Computed values

When Cs2K2CdP2 (R-3m) is calculated with HSE06, the calculated widest DOS gap near the Fermi level EF is 1.323 eV and the calculated E_gap (HOMO-LUMO) is 1.323 eV. When BaCaS2 (P63/mmc) is calculated with rev-vdW-DF2, the calculated widest DOS gap near the Fermi level EF is 1.991 eV and the calculated E_gap (HOMO-LUMO) is 1.991 eV. When CsHgAlF6 (P312) is calculated with DD-RSH-CAM, the calculated widest DOS gap near the Fermi level EF is 9.617 eV and the calculated E_gap (HOMO-LUMO) is 9.617 eV. We ran TASK on bismuth replacing selenium (Bi(Se)) (site 7 of 7) in Mg3Zn4Se7 (R3m) (1/21 substitution) (remark: doubtful) and found that its calculated widest DOS gap near the Fermi level EF is 0.882 eV. We ran HISS on hexagonal cadmium(II) selenide and found that its calculated widest DOS gap near the Fermi level EF is 1.966 eV and its calculated E_gap (HOMO-LUMO) is 1.966 eV. Experimentally, it has a band gap of 1.75 eV (298 K). When Mg2V2O7 (C2/m) is calculated with DD-RSH-CAM, the calculated widest DOS gap near the Fermi level EF is 5.843 eV and the calculated E_gap (HOMO-LUMO) is 5.843 eV. When cadmium tin diphosphide chalcopyrite is calculated with r²SCAN, the calculated widest DOS gap near the Fermi level EF is 0.783 eV and the calculated E_gap (HOMO-LUMO) is 0.783 eV. Experiment gives it a band gap of 1.16 eV (chalcopyrite). When a neutral hydrogen interstitial (H(i)) in Sr2PtH6 (Cmce) (simulation box of 36 atoms) is calculated with r²SCAN+rVV10 (remark: doubtful), the calculated widest DOS gap near the Fermi level EF is 0.399 eV. When antimony replacing selenium (Sb(Se)) (4-fold site) in lanthanum diselenide (C2/m) (1/20 substitution) is calculated with MS0, the calculated widest DOS gap near the Fermi level EF is 0.635 eV and the calculated E_gap (HOMO-LUMO) is 0.000 eV. As measured, LaSe2 (P21/c) has a band gap of 1.06 eV (film, optical transmission). When La2YLuO6 (P21/c) is calculated with DD-r²SCANH, the calculated widest DOS gap near the Fermi level EF is 7.368 eV and the calculated E_gap (HOMO-LUMO) is 7.368 eV. When a neutral P vacancy (next to 2 Al and 2 Ga) in InGa2Al2P5 (I-4m2) (30-atom cell) is calculated with PBEsol, the calculated widest DOS gap near the Fermi level EF is 0.583 eV and the calculated E_gap (HOMO-LUMO) is 0.000 eV. We ran HISS on vanadium replacing mercury in mercury(II) telluride (P3221) (1/12 substitution) and found that its calculated widest DOS gap near the Fermi level EF is 1.295 eV, its calculated E_gap (HOMO-LUMO) is 1.295 eV, its net μ_spin per cell is 3 Bohr magnetons and its maximum local spin moment is 2.789 Bohr magnetons. Measurements on undoped HgTe (F-43m) find a band gap of 0 eV (a semimetal, at an unstated temperature). When In2Al5As5Sb2 (Cm) is calculated with r²SCAN, the calculated widest DOS gap near the Fermi level EF is 0.890 eV and the calculated E_gap (HOMO-LUMO) is 0.890 eV. When Lu2Ga2B4O11N (P1) is calculated with r²SCAN+D3(BJ)-ATM (remark: doubtful), the calculated widest DOS gap near the Fermi level EF is 2.939 eV. When cobalt replacing iron (Co(Fe)) (site 2 of 3) in Li4NbFe3O12 (P2) (1/6 substitution) is calculated with HSEsol (remark: not the ground state; doubtful), the calculated widest DOS gap near the Fermi level EF is 1.054 eV. When neutral antisite rubidium on the strontium sublattice (Rb(Sr)) in Rb2SrCaAs2 (P-4m2) (simulation box of 24 atoms) is calculated with HSE06, the calculated widest DOS gap near the Fermi level EF is 1.221 eV, the calculated E_gap (HOMO-LUMO) is 0.000 eV, the net μ_spin per cell is 1 Bohr magnetons and the maximum local spin moment is 0.106 Bohr magnetons. When In substituting for Hg in Na2HgSnSe4 (I-4) (1 in 4) is calculated with r²SCAN+D3(BJ), the calculated widest DOS gap near the Fermi level EF is 1.473 eV and the calculated E_gap (HOMO-LUMO) is 0.000 eV. We ran DD-r²SCANH on tin replacing iron (Sn(Fe)) (site 1 of 2) in iron trichloride (P1) (1/8 substitution) and found that its calculated widest DOS gap near the Fermi level EF is 1.945 eV, its calculated E_gap (HOMO-LUMO) is 1.699 eV, its net μ_spin per cell is 4 Bohr magnetons and its maximum local spin moment is 4.040 Bohr magnetons. We ran PBEsol on a neutral S interstitial in In2S5 (Cc) (28-atom cell) and found that its calculated widest DOS gap near the Fermi level EF is 0.928 eV and its calculated E_gap (HOMO-LUMO) is 0.928 eV. When Sc substituting for Ti in baddeleyite-type TiO2 (P21/c) (1 in 8) is calculated with HSE06 (remark: doubtful: the run may have ended in a false, metastable or unconverged electronic or spin state), the calculated widest DOS gap near the Fermi level EF is 3.815 eV and the calculated E_gap (HOMO-LUMO) is 0.000 eV. Measurements on undoped TiO2 (phase not stated) find a band gap of 3.2 eV (pure). When MgInAlTe4 (I-4) is calculated with RS-DDH, the calculated widest DOS gap near the Fermi level EF is 2.170 eV and the calculated E_gap (HOMO-LUMO) is 2.170 eV. We ran HSE06 on Cs2CaCd2O4 (C2/m) and found that its calculated widest DOS gap near the Fermi level EF is 2.746 eV and its calculated E_gap (HOMO-LUMO) is 2.746 eV. We ran LDA on Mo2S3Te (P2/m) and found that its calculated widest DOS gap near the Fermi level EF is 0.419 eV and its calculated E_gap (HOMO-LUMO) is 0.419 eV. We ran PBEsol+D3(BJ) on iodine replacing chlorine (I(Cl)) (10-fold site) in BaSrCl4 (R-3m) (1/16 substitution) and found that its calculated widest DOS gap near the Fermi level EF is 4.741 eV and its calculated E_gap (HOMO-LUMO) is 4.741 eV. We ran GW (G₀W₀@HSE06) on arsenic replacing phosphorus (As(P)) (site 4 of 4) in In2GaBP4 (Pm) (1/16 substitution) and found that its calculated widest DOS gap near the Fermi level EF is 1.044 eV and its calculated E_gap (HOMO-LUMO) is 1.044 eV. We ran PBE0 on Mg substituting for Ti in ilmenite-type ZnTiO3 (R-3) (1 in 8) and found that its calculated widest DOS gap near the Fermi level EF is 4.069 eV, its calculated E_gap (HOMO-LUMO) is 0.000 eV, its net μ_spin per cell is 2 Bohr magnetons and its maximum local spin moment is 0.323 Bohr magnetons. In experiments on undoped ZnTiO3 (R-3), the band gap is 3.06 eV. When ilmenite-type lithium metaniobate is calculated with HSE06, the calculated widest DOS gap near the Fermi level EF is 5.506 eV and the calculated E_gap (HOMO-LUMO) is 5.506 eV. Experiment gives LiNbO3 (R3c) a band gap of 4.0 eV (approximate value). When a neutral vacancy on the oxygen sublattice (V(O)) in kapellasite (H6Cu3ZnO6Cl2) (simulation box of 36 atoms) is calculated with B3LYP (remark: doubtful), the calculated widest DOS gap near the Fermi level EF is 2.218 eV. We ran DD-PBE0 on chlorine replacing fluorine (Cl(F)) (1-fold site) in cesium tetrafluoroantimonate (C2) (1/16 substitution) and found that its calculated widest DOS gap near the Fermi level EF is 7.776 eV and its calculated E_gap (HOMO-LUMO) is 7.776 eV. We ran HSEsol on GaAl2Sb3 (P2) and found that its calculated widest DOS gap near the Fermi level EF is 1.197 eV and its calculated E_gap (HOMO-LUMO) is 1.197 eV. We ran optB88-vdW on S substituting for Se in Bi2O2Se (I4/mmm) (1 in 5) and found that its calculated widest DOS gap near the Fermi level EF is 0.680 eV and its calculated E_gap (HOMO-LUMO) is 0.680 eV. When a neutral vacancy on the selenium sublattice (V(Se)) (4-fold site) in CsGaSe2 (C2) (simulation box of 32 atoms) is calculated with HSE06, the calculated widest DOS gap near the Fermi level EF is 2.631 eV and the calculated E_gap (HOMO-LUMO) is 2.631 eV.